DFT results

scheelite-type SrMoO4 (space group I41/a) by AFQMC on cohesion (with the RPA's size correction) => E_coh (AFQMC) 5.873 eV/atom, relative correlation contribution to the cohesive energy 49 %
monoclinic Cd₃Se₂S (space group Cc) by r2SCAN+rVV10 => density ρ 5.36 g/cc, signed distance to the hull of all other phases (positive above) 3 meV per atom, energy of cohesion 2.82 eV/atom
monoclinic CdAg₂SiTe₃Se (space group Cm) by HSE06 => theoretical minimum direct band gap 1.08 eV
trigonal Zn₃Te₂S (space group P3m1) by G₀W₀@r2SCAN (with r2SCAN's spin-orbit coupling added) => minimum vertical band gap from one-shot GW with spin-orbit coupling 1.38 eV, theoretical difference between the direct and fundamental band gaps (G0W0+SOC) 0.00 eV
trigonal Al₂ScF₉ (space group P3̄m1), (101̄0) face by r²SCAN (remark: may be polar) => specific surface energy 2.47 J/m2
tetragonal Ni₂CaSiP (space group I4mm) by r²SCAN => volume per atom 14.5 Å^3/atom
hexagonal CrTiAs (space group P6̄2m) by r²SCAN => maximum local magnetic moment 2.55 μB, magnetic polarization J 0.55 T, magnitude of the spin polarisation of the Fermi-level density of states 51 %, energy of the lowest non-ferromagnetic order relative to the ferromagnetic state 90 meV per magnetic atom
tetragonal Al₂GeSe (space group I4̄2d) by the RPA on formation and cohesion (on r2SCAN's orbitals) => ACFDT-RPA formation energy -0.52 eV/atom, RPA cohesive energy 3.69 eV/atom
hexagonal PdHfAs (space group P6̄2m), (0001) face by r²SCAN => work function φ 4.93 eV
B2 nickel monoaluminide (space group Pm3̄m) by r2SCAN+DMFT at 600 K with a fixed double counting, paramagnetic => Eg (DMFT, paramagnetic) 0.0 eV [measured: band gap 0 eV (CsCl structure, metallic, no gap)]
trigonal SnTl₂Sb₂Se₆ (space group P3̄) by r2SCAN+rVV10 => volume per atom 29.9 Å^3/atom
R-diniobium pentoxide by HSE06 => volume per atom 13.9 Å^3/atom [measured: volume 14.64 Å³/atom (diffraction)]
tetragonal Co₄Fe₃ (space group I4/mmm) by r2SCAN with spin-orbit coupling in second variation => orbital moment mL of the most magnetic atom calculated with r²SCAN 0.044 μB
wurtzite-derived zinc silicon nitride by r²SCAN => enthalpy of formation -0.97 eV/atom
Ag2HgSiSeS3 (space group Cm) by r²SCAN => theoretical minimum direct band gap 0.88 eV
tetragonal AlZn₂Zr₂ (space group P4/mbm) by r²SCAN => volume per atom 18.1 Å^3/atom
cubic BiNiCe (space group F4̄3m) by r²SCAN (remark: the magnetic order is undecided) => maximum local magnetic moment 0.93 μB, magnetic polarization J 0.16 T, energy of the lowest non-ferromagnetic order relative to the ferromagnetic state 1 meV per magnetic atom
trigonal Sb₄As₂Se₃ (space group P3̄m1) by optB86b-vdW => density ρ 6.03 g/cc, signed distance to the hull of all other phases (positive above) 5 meV per atom, density of states at the Fermi level 0.09 per eV per atom
marcasite-type RuAs2 (space group Pnnm) by r²SCAN => density ρ 8.24 g/cc, signed distance to the hull of all other phases (positive above) -139 meV per atom, energy of cohesion 4.46 eV/atom [measured: density 8.364 g/cm³ (loellingite, 298 K)]
orthorhombic Pb₄LiCs₃ (space group Cmcm) by HSE06 => theoretical electronic band gap 0.74 eV
monoclinic Ca(SCN)₂ (calcium thiocyanate) (space group C2/c) by r²SCAN => volume per atom 17.3 Å^3/atom [measured: volume 17.37 Å³/atom (diffraction)]
hexagonal RbSrCO₃F (space group P6̄m2) by r²SCAN => G 25 GPa, Young's modulus 63 GPa
pyrite-type MgSe₂ (space group Pa3̄) by r2SCAN+rVV10 => compression modulus 57 GPa
tetragonal AlK₂H₄F (space group P4/mmm) by AFQMC on cohesion (with the RPA's size correction) => E_coh (AFQMC) 2.86 eV/atom, relative correlation contribution to the cohesive energy 26 %